At the PBEsol level, MgZnGe2O6 [R3] (-2% biaxial strain in the (0001) plane) shows a lattice parameter a of 4.870 angstrom, a unit cell dimension c of 14.02 angstrom, a density of 5.725 g/cm3, a mean nearest-neighbour distance of 1.884 angstrom, a shortest Zn–neighbor distance in the first coordination shell of 1.974 angstrom and a distance from Zn to its farthest first-shell neighbor of 1.974 angstrom.
According to PBEsol, HfTa3 [#65] has a lattice parameter a of 3.298 angstrom, a b-axis length of 4.732 angstrom, a unit cell dimension c of 9.466 angstrom, a density of 16.22 g/cm3, a mean nearest-neighbour distance of 2.822 angstrom and a shortest Ta–neighbor distance in the first coordination shell of 2.801 angstrom.
At the PBEsol level, CdCuTe3Zn [#44] (ε_[010] = -0.5%, uniaxial) shows a lattice parameter a of 4.275 angstrom, a b-axis length of 4.287 angstrom, a unit cell dimension c of 18.65 angstrom, a density of 6.064 g/cm3, a mean nearest-neighbour distance of 2.606 angstrom and a shortest Cd–neighbor distance in the first coordination shell of 2.784 angstrom.
At the PBE+D3(BJ) level, AsSb3Se3Te3 [#8] shows a lattice parameter a of 14.35 angstrom, a b-axis length of 4.031 angstrom, a unit cell dimension c of 9.824 angstrom, a density of 6.204 g/cm3, a mean nearest-neighbour distance of 2.707 angstrom and a conventional unit cell angle β of 93.41 deg.
At the PBE level, RhPt2Pd2Au3 [P2/m] (-3% biaxial strain in the (001) plane) shows a lattice parameter a of 4.790 angstrom, a b-axis length of 2.743 angstrom, a unit cell dimension c of 9.722 angstrom, a density of 17.14 g/cm3, a mean nearest-neighbour distance of 2.743 angstrom and a shortest Au–neighbor distance in the first coordination shell of 2.743 angstrom.
At the rev-vdW-DF2 level, Si5C4Sn [R3m] (at 1.5 GPa) shows a lattice parameter a of 3.072 angstrom, a unit cell dimension c of 48.43 angstrom, a density of 3.867 g/cm3, a mean nearest-neighbour distance of 1.912 angstrom, a shortest Sn–neighbor distance in the first coordination shell of 2.264 angstrom and a distance from Sn to its farthest first-shell neighbor of 2.264 angstrom.
According to PBEsol, body-centered cubic V (pressurized to 6 GPa) has a lattice parameter a of 2.931 angstrom, a density of 6.721 g/cm3, a mean nearest-neighbour distance of 2.538 angstrom, a shortest V–neighbor distance in the first coordination shell of 2.538 angstrom, a distance from V to its farthest first-shell neighbor of 2.538 angstrom and a volume strain ε_V of -2.821 %. In experiments on V (bc cubic, Im-3m) at ambient pressure, the density is 6 g/cm³ (293 K). In experiments on V (cI2, Im-3m) at ambient pressure, a = 3.028 Å.
According to r2SCAN, NiSb2 [Pnnm] has a lattice parameter a of 5.212 angstrom, a b-axis length of 6.310 angstrom, a unit cell dimension c of 3.855 angstrom, a density of 7.916 g/cm3, a mean nearest-neighbour distance of 2.540 angstrom and a shortest Sb–neighbor distance in the first coordination shell of 2.540 angstrom. Experiment gives it a = 5.182, b = 6.317, c = 3.84 Å (diffraction, on the paper's own axes) and a density of 8 g/cm³ (nisbite, calculated from X-ray cell).
According to r2SCAN, ordered Ta0.5Nb0.5N [#12] (ε_[100] = -2.4%, uniaxial) has a lattice parameter a of 10.09 angstrom, a b-axis length of 3.136 angstrom, a unit cell dimension c of 5.495 angstrom, a density of 11.67 g/cm3, a mean nearest-neighbour distance of 2.134 angstrom and a shortest N–neighbor distance in the first coordination shell of 2.056 angstrom.
At the rev-vdW-DF2 level, Mo4Te7S [Cm] (+3% biaxial strain in the (001) plane) shows a lattice parameter a of 29.45 angstrom, a b-axis length of 3.590 angstrom, a unit cell dimension c of 5.977 angstrom, a density of 7.055 g/cm3, a mean nearest-neighbour distance of 2.649 angstrom and a shortest S–neighbor distance in the first coordination shell of 2.414 angstrom.
According to PBEsol, ordered W0.75Mo0.25Si2 [#12] (ε_[010] = -0.75%, uniaxial) has a lattice parameter a of 12.41 angstrom, a b-axis length of 3.176 angstrom, a unit cell dimension c of 8.459 angstrom, a density of 9.076 g/cm3, a mean nearest-neighbour distance of 2.592 angstrom and a shortest Si–neighbor distance in the first coordination shell of 2.584 angstrom.
According to PBE, Cr3Si-type AlNb3 has a lattice parameter a of 5.194 angstrom, a density of 7.244 g/cm3 and a mean nearest-neighbour distance of 2.674 angstrom. Experiment gives it a = 5.184 Å (Cr3Si type) and a density of 7.29 g/cm³.
At the PBEsol level, In3NAsSb [P3m1] shows a lattice parameter a of 4.106 angstrom, a unit cell dimension c of 20.86 angstrom, a density of 6.053 g/cm3, a mean nearest-neighbour distance of 2.446 angstrom, a shortest Sb–neighbor distance in the first coordination shell of 2.726 angstrom and a distance from Sb to its farthest first-shell neighbor of 2.895 angstrom.
According to r2SCAN, KFeSe2 [C2/c] (+1% biaxial strain in the (001) plane) has a lattice parameter a of 7.437 angstrom, a b-axis length of 11.90 angstrom, a unit cell dimension c of 5.653 angstrom, a density of 3.671 g/cm3, a mean nearest-neighbour distance of 2.623 angstrom and a shortest Se–neighbor distance in the first coordination shell of 2.359 angstrom.
At the PBE level, CuGeO2 [Cmc21] shows a lattice parameter a of 3.960 angstrom, a b-axis length of 5.377 angstrom, a unit cell dimension c of 9.241 angstrom, a density of 5.677 g/cm3, a mean nearest-neighbour distance of 1.939 angstrom and a shortest Cu–neighbor distance in the first coordination shell of 2.014 angstrom.
According to PBE, 4H-SZn (-1.6% isotropic strain within the (0001) plane) has a lattice parameter a of 3.791 angstrom, a unit cell dimension c of 12.73 angstrom, a density of 4.085 g/cm3, a mean nearest-neighbour distance of 2.340 angstrom, a shortest S–neighbor distance in the first coordination shell of 2.339 angstrom and a distance from S to its farthest first-shell neighbor of 2.358 angstrom. Experimentally, unstrained SZn (4H, P63mc) has a = 3.814, c = 12.46 Å. Experimentally, unstrained SZn (wurtzite, P63mc) has a density of 4 g/cm³ (293 to 298 K).
According to PBE+U, Cu3F6Mn [#148] has a lattice parameter a of 9.456 angstrom and a unit cell dimension c of 10.15 angstrom.
According to LDA, GaSi [#216] (remark: doubtful) has a lattice parameter a of 5.528 angstrom and a mean nearest-neighbour distance of 2.394 angstrom.
At the PBEsol level, Sr2LaNbO6 [Pmm2] (-3% biaxial strain in the (001) plane) shows a lattice parameter a of 3.873 angstrom, a b-axis length of 7.597 angstrom, a unit cell dimension c of 5.661 angstrom, a density of 5.015 g/cm3, a mean nearest-neighbour distance of 2.083 angstrom and a shortest O–neighbor distance in the first coordination shell of 1.857 angstrom.
At the PBEsol level, As4Nb2P3SbTa2 [#8] (-0.5% isotropic strain within the (010) plane) shows a lattice parameter a of 9.222 angstrom, a b-axis length of 3.360 angstrom, a unit cell dimension c of 13.59 angstrom, a density of 8.451 g/cm3, a mean nearest-neighbour distance of 2.561 angstrom and a shortest Sb–neighbor distance in the first coordination shell of 2.505 angstrom.
According to r2SCAN, In2O3 [#12] (-2% isotropic strain within the (100) plane) has a lattice parameter a of 12.37 angstrom, a b-axis length of 3.247 angstrom, a unit cell dimension c of 6.739 angstrom, a density of 7.097 g/cm3, a mean nearest-neighbour distance of 2.078 angstrom and a shortest In–neighbor distance in the first coordination shell of 2.064 angstrom. Experimentally, unstrained In2O3 (bixbyite, Ia-3) has a density of 7.17 g/cm³ (theoretical (X-ray) density).
According to r2SCAN+rVV10, MgSeSnTe [#187] (pressurized to 1.5 GPa) has a lattice parameter a of 4.421 angstrom, a unit cell dimension c of 15.96 angstrom, a density of 4.298 g/cm3, a mean nearest-neighbour distance of 2.685 angstrom, a shortest Mg–neighbor distance in the first coordination shell of 2.625 angstrom and a distance from Mg to its farthest first-shell neighbor of 2.681 angstrom.
At the PBEsol level, ordered NiGe0.5Si0.5 [#26] (ε_[100] = -3%, uniaxial) shows a lattice parameter a of 3.286 angstrom, a b-axis length of 5.724 angstrom, a unit cell dimension c of 5.283 angstrom, a density of 7.291 g/cm3, a mean nearest-neighbour distance of 2.293 angstrom and a shortest Ge–neighbor distance in the first coordination shell of 2.317 angstrom.
At the PBE+D3(BJ) level, 1T'-MoTe2 (+3% isotropic strain within the (001) plane) shows a lattice parameter a of 6.527 angstrom, a b-axis length of 3.573 angstrom, a unit cell dimension c of 12.92 angstrom, a density of 7.759 g/cm3, a mean nearest-neighbour distance of 2.735 angstrom and a shortest Mo–neighbor distance in the first coordination shell of 2.698 angstrom. As measured, MoTe2 (1T' monoclinic, P21/m) has a = 6.327, b = 3.475 Å (XRD, on the paper's own axes). As measured, unstrained MoTe2 (β, monoclinic, P21/m) has a density of 7.67 g/cm³.
At the PBE level, ordered Mg0.5Zn0.5F2 [#65] shows a lattice parameter a of 6.702 angstrom, a b-axis length of 6.725 angstrom, a unit cell dimension c of 3.134 angstrom, a density of 3.895 g/cm3 and a mean nearest-neighbour distance of 2.025 angstrom.
According to PBEsol, NbP [#109] (+0.8% isotropic strain within the (001) plane) has a lattice parameter a of 3.345 angstrom, a unit cell dimension c of 11.21 angstrom, a density of 6.559 g/cm3, a mean nearest-neighbour distance of 2.523 angstrom, a shortest P–neighbor distance in the first coordination shell of 2.523 angstrom and a distance from P to its farthest first-shell neighbor of 2.536 angstrom. Experimentally, unstrained NbP (tetragonal, I41md) has a density of 6.5 g/cm³ (298 K). Experimentally, unstrained NbP (β, I41md) has a = 3.34, c = 11.408 Å.
According to PBE, B2 GaRu [#221] has a lattice parameter a of 3.030 angstrom, a density of 10.20 g/cm3 and a mean nearest-neighbour distance of 2.624 angstrom. When GaRu (Pm-3m) is measured, a = 3.01 Å (diffraction).
At the PBE level, Co5Pd3 [#187] (ε_[0001] = -0.5%, uniaxial) shows a lattice parameter a of 2.643 angstrom, a unit cell dimension c of 16.80 angstrom, a density of 10.03 g/cm3, a mean nearest-neighbour distance of 2.519 angstrom, a shortest Co–neighbor distance in the first coordination shell of 2.451 angstrom and a distance from Co to its farthest first-shell neighbor of 2.643 angstrom.
At the PBE level, AlInO6Zn3 [#160] (+2% isotropic strain within the (0001) plane) shows a lattice parameter a of 3.361 angstrom, a unit cell dimension c of 41.20 angstrom, a density of 5.364 g/cm3, a mean nearest-neighbour distance of 1.977 angstrom, a shortest O–neighbor distance in the first coordination shell of 1.875 angstrom and a distance from O to its farthest first-shell neighbor of 2.226 angstrom.
At the PBEsol level, Cs2O12SrV4 [#123] shows a lattice parameter a of 7.901 angstrom, a unit cell dimension c of 5.581 angstrom, a density of 3.571 g/cm3, a mean nearest-neighbour distance of 1.892 angstrom, a shortest V–neighbor distance in the first coordination shell of 1.649 angstrom and a distance from V to its farthest first-shell neighbor of 1.790 angstrom. As measured, it has a = 7.918, c = 5.578 Å (diffraction).
At the PBEsol level, AlLa2MnO6 [#123] shows a lattice parameter a of 3.819 angstrom, a unit cell dimension c of 7.578 angstrom, a density of 6.848 g/cm3 and a mean nearest-neighbour distance of 2.050 angstrom.
According to PBEsol, BaCaNb2O6 [P4/mmm] has a lattice parameter a of 4.032 angstrom, a unit cell dimension c of 8.053 angstrom, a density of 5.824 g/cm3, a mean nearest-neighbour distance of 2.167 angstrom, a shortest Nb–neighbor distance in the first coordination shell of 1.967 angstrom and a distance from Nb to its farthest first-shell neighbor of 2.060 angstrom.